formula, symmetry, system, theory, remark, result, experiment
trigonal Au7Ni2, P-31m, -, EAM (force field), -, elastic constant C44 30.67 GPa; Poisson's ratio (Hill average) 0.403; longitudinal speed of sound in a polycrystal 3.481 km/s; transverse speed of sound in a polycrystal 1.404 km/s; elastic Debye temperature 188.6 K, -
NbTi2Si3C6, P3m1, -, PET-OMat-S (machine-learned potential), -, elastic constant C44 40.78 GPa; Poisson's ratio (Hill average) 0.320; longitudinal speed of sound in a polycrystal 8.338 km/s; transverse speed of sound in a polycrystal 4.292 km/s; elastic Debye temperature 622.9 K, -
hexagonal LiSbSr, P63/mmc, -, MACE-MPA-0 (machine-learned potential), -, elastic constant C44 31.94 GPa; Poisson's ratio (Hill average) 0.191; longitudinal speed of sound in a polycrystal 4.194 km/s; transverse speed of sound in a polycrystal 2.593 km/s; elastic Debye temperature 280.9 K, -
TiNbW2Ru4Co8, I4mm, -, SevenNet-l3i5 (machine-learned potential), -, elastic constant C44 100.2 GPa; Poisson's ratio (Hill average) 0.389; longitudinal speed of sound in a polycrystal 5.214 km/s; transverse speed of sound in a polycrystal 2.222 km/s; elastic Debye temperature 319.7 K, -
hexagonal CCoN2, P63/mmc, -, PET-OMat-S (machine-learned potential), -, elastic constant C44 37.05 GPa; Poisson's ratio (Hill average) 0.338; longitudinal speed of sound in a polycrystal 7.156 km/s; transverse speed of sound in a polycrystal 3.542 km/s; elastic Debye temperature 567.2 K, -
rhombohedral Ba4IrS6, R-3c, -, MACE-MPA-0 (machine-learned potential), -, elastic constant C44 18.74 GPa; Poisson's ratio (Hill average) 0.263; longitudinal speed of sound in a polycrystal 3.531 km/s; transverse speed of sound in a polycrystal 2.003 km/s; elastic Debye temperature 218.3 K, -
LiCa2CuO4, P4/mmm, -, MACE-MPA-0 (machine-learned potential), -, elastic constant C44 39.54 GPa; Poisson's ratio (Hill average) 0.264; longitudinal speed of sound in a polycrystal 7.181 km/s; transverse speed of sound in a polycrystal 4.069 km/s; elastic Debye temperature 589.3 K, -
tetragonal Ag2SiTe4Zn, I-4, -, PET-OMat-S+D3(BJ) (machine-learned potential), -, elastic constant C44 20.06 GPa; Poisson's ratio (Hill average) 0.364; longitudinal speed of sound in a polycrystal 3.380 km/s; transverse speed of sound in a polycrystal 1.563 km/s; elastic Debye temperature 170.1 K, -
tetragonal FeGaMo, I4mm, -, PET-OMat-S (machine-learned potential), -, elastic constant C44 117.0 GPa; Poisson's ratio (Hill average) 0.286; longitudinal speed of sound in a polycrystal 5.758 km/s; transverse speed of sound in a polycrystal 3.150 km/s; elastic Debye temperature 440.1 K, -
Hg2Cd2SeTe3, P3m1, -, DFT (PBEsol), -, elastic constant C44 11.19 GPa; Poisson's ratio (Hill average) 0.359; longitudinal speed of sound in a polycrystal 2.979 km/s; transverse speed of sound in a polycrystal 1.397 km/s; elastic Debye temperature 145.9 K, -
Ta5Zr2, I4/mmm, -, PET-OMAD-S (machine-learned potential), -, elastic constant C44 30.19 GPa; Poisson's ratio (Hill average) 0.411; longitudinal speed of sound in a polycrystal 3.413 km/s; transverse speed of sound in a polycrystal 1.330 km/s; elastic Debye temperature 168.5 K, -
cubic InMgRhZr, F-43m, -, DFT-LDA, -, elastic constant C44 93.92 GPa; Poisson's ratio (Hill average) 0.329; longitudinal speed of sound in a polycrystal 5.128 km/s; transverse speed of sound in a polycrystal 2.591 km/s; elastic Debye temperature 334.8 K, -
trigonal CoO6Sb2, P-31m, -, DFT (PBEsol), -, elastic constant C44 52.30 GPa; largest spin moment on one atom 2.613 μB; Poisson's ratio (Hill average) 0.322; longitudinal speed of sound in a polycrystal 5.907 km/s; transverse speed of sound in a polycrystal 3.027 km/s; elastic Debye temperature 447.7 K, "CoO6Sb2 (P42/mnm): ordered moment 3.3 μB (powder, for Co, neutron diffraction)"
tetragonal Cu5Ta4, I4/mmm, -, PET-OMat-S (machine-learned potential), -, elastic constant C44 84.65 GPa; Poisson's ratio (Hill average) 0.367; longitudinal speed of sound in a polycrystal 4.098 km/s; transverse speed of sound in a polycrystal 1.879 km/s; elastic Debye temperature 255.4 K, -
CdHg4Te5, I-4, -, DFT (PBEsol), -, elastic constant C44 20.60 GPa; Poisson's ratio (Hill average) 0.348; longitudinal speed of sound in a polycrystal 2.853 km/s; transverse speed of sound in a polycrystal 1.377 km/s; elastic Debye temperature 141.5 K, -
Al2GaN2As, I4mm, -, PET-OMAD-S (machine-learned potential), -, elastic constant C44 51.35 GPa; Poisson's ratio (Hill average) 0.329; longitudinal speed of sound in a polycrystal 6.109 km/s; transverse speed of sound in a polycrystal 3.087 km/s; elastic Debye temperature 444.6 K, -
tetragonal GaMn8, I4/mmm, -, MACE-MPA-0 (machine-learned potential), -, elastic constant C44 105.5 GPa; Poisson's ratio (Hill average) 0.356; longitudinal speed of sound in a polycrystal 4.813 km/s; transverse speed of sound in a polycrystal 2.276 km/s; elastic Debye temperature 337.1 K, -
rhombohedral HgPt2Sn4, R-3m, -, PET-OMAD-S (machine-learned potential), -, elastic constant C44 16.63 GPa; Poisson's ratio (Hill average) 0.392; longitudinal speed of sound in a polycrystal 3.128 km/s; transverse speed of sound in a polycrystal 1.321 km/s; elastic Debye temperature 156.9 K, -
hexagonal NbTi5, P6/mmm, -, MACE-MPA-0 (machine-learned potential), -, elastic constant C44 17.83 GPa; Poisson's ratio (Hill average) 0.399; longitudinal speed of sound in a polycrystal 5.880 km/s; transverse speed of sound in a polycrystal 2.410 km/s; elastic Debye temperature 314.1 K, -
rhombohedral Hg7S2Te5, R3m, -, MACE-MPA-0 (machine-learned potential), -, elastic constant C44 11.97 GPa; Poisson's ratio (Hill average) 0.336; longitudinal speed of sound in a polycrystal 2.755 km/s; transverse speed of sound in a polycrystal 1.370 km/s; elastic Debye temperature 140.9 K, -
rhombohedral HgSTeZn, R3m, -, SevenNet-0 (machine-learned potential), -, elastic constant C44 11.44 GPa; Poisson's ratio (Hill average) 0.361; longitudinal speed of sound in a polycrystal 3.190 km/s; transverse speed of sound in a polycrystal 1.486 km/s; elastic Debye temperature 163.2 K, -
In2BAl2P5, I-4m2, -, MACE-MPA-0 (machine-learned potential), -, elastic constant C44 44.46 GPa; Poisson's ratio (Hill average) 0.328; Vickers hardness (empirical estimate) 4.957 GPa; longitudinal speed of sound in a polycrystal 6.000 km/s; transverse speed of sound in a polycrystal 3.036 km/s; elastic Debye temperature 367.6 K, -
TiMnIrNi, P42/mmc, on the lattice of TiMnIrRu, r2SCAN meta-GGA, -, elastic constant C44 99.70 GPa; largest spin moment on one atom 3.945 μB, -
tetragonal Ni5Rh3, I-4m2, -, r2SCAN meta-GGA, doubtful, elastic constant C44 142.6 GPa; Poisson's ratio (Hill average) 0.297; longitudinal speed of sound in a polycrystal 5.909 km/s; transverse speed of sound in a polycrystal 3.176 km/s; elastic Debye temperature 460.8 K, -
tetragonal AgV8, I4/mmm, -, PET-MAD-S 1.6 (machine-learned potential), -, elastic constant C44 46.99 GPa; Poisson's ratio (Hill average) 0.360; longitudinal speed of sound in a polycrystal 5.637 km/s; transverse speed of sound in a polycrystal 2.639 km/s; elastic Debye temperature 368.6 K, -
tetragonal Mo6NbW, P4/mmm, -, PET-OMat-S (machine-learned potential), -, elastic constant C44 90.46 GPa; Poisson's ratio (Hill average) 0.308; longitudinal speed of sound in a polycrystal 5.945 km/s; transverse speed of sound in a polycrystal 3.131 km/s; elastic Debye temperature 412.7 K, -
trigonal AuF6LiNa, P-31c, -, SevenNet-l3i5 (machine-learned potential), -, elastic constant C44 15.71 GPa; Poisson's ratio (Hill average) 0.315; longitudinal speed of sound in a polycrystal 3.332 km/s; transverse speed of sound in a polycrystal 1.733 km/s; elastic Debye temperature 240.6 K, -
Pd2Sn, P63/mmc, -, PET-OMat-S (machine-learned potential), -, elastic constant C44 19.15 GPa; Poisson's ratio (Hill average) 0.405; longitudinal speed of sound in a polycrystal 4.021 km/s; transverse speed of sound in a polycrystal 1.607 km/s; elastic Debye temperature 209.8 K, -
trigonal NaS2Ti, P-3m1, -, HSE06 hybrid DFT, -, elastic constant C44 36.11 GPa; Poisson's ratio (Hill average) 0.240; longitudinal speed of sound in a polycrystal 6.348 km/s; transverse speed of sound in a polycrystal 3.713 km/s; elastic Debye temperature 468.9 K, -
tetragonal Ce2FeNNi, P4/mmm, -, MACE-MPA-0 (machine-learned potential), -, elastic constant C44 9.26 GPa; Poisson's ratio (Hill average) 0.377, -
rhombohedral AlCuO2, R3m, -, MACE-MPA-0 (machine-learned potential), -, elastic constant C44 22.62 GPa; Poisson's ratio (Hill average) 0.367; longitudinal speed of sound in a polycrystal 5.914 km/s; transverse speed of sound in a polycrystal 2.715 km/s; elastic Debye temperature 402.7 K, -
rhombohedral Co10MoNb, R-3, -, SevenNet-l3i5 (machine-learned potential), -, elastic constant C44 56.70 GPa; Poisson's ratio (Hill average) 0.361; longitudinal speed of sound in a polycrystal 5.531 km/s; transverse speed of sound in a polycrystal 2.580 km/s; elastic Debye temperature 381.4 K, -